DFT results

HSE06 run on KNaSi2 (I41/acd) finished: computed electronic band gap = 1.31 eV
r2SCAN run on CdRhSn (P4/nmm, tetragonal) finished: computed electronic band gap = 0.00 eV
TASK run on LiIrSi2O6 (C2/c) finished: computed electronic band gap = 2.89 eV
HSE06 run on ordered Sn0.5Ge0.5O2 (Pbcn, orthorhombic) finished: computed electronic band gap = 3.52 eV
HSE06 run on Cs2LiAlAs2 (Cmce) finished: computed electronic band gap = 1.93 eV
r2SCAN run on ordered In0.2Al0.8As (P21, monoclinic) finished: computed electronic band gap = 1.92 eV
GW (G₀W₀@r2SCAN) run on 3C-SiC (F-43m) finished: computed electronic band gap = 2.57 eV; vs experiment: band gap 2.3 eV
HSE06 run on La2O7Th2 (Fd-3m, cubic) finished: computed electronic band gap = 3.43 eV
HSE06 run on Ag2ZnSiO4 (Pc) finished: computed electronic band gap = 2.23 eV
HSE06 run on LiLa2CuO2Te2 (P-4m2) finished: computed electronic band gap = 2.68 eV
HSE06 run on Hg2In5K8Te16V (Cmm2, orthorhombic) finished: computed electronic band gap = 0.00 eV
HSE06 run on Bi6S5Se2Te4Zn2 (P-3m1, trigonal) finished: computed electronic band gap = 0.53 eV